{"compound": "LiCaAlF6", "space_group": "P-31c", "method": "r2SCAN0", "band gap by r2SCAN0 [eV]": 11.51, "measured": "optical gap 11.07 eV (VUV absorption edge at 112 nm)"}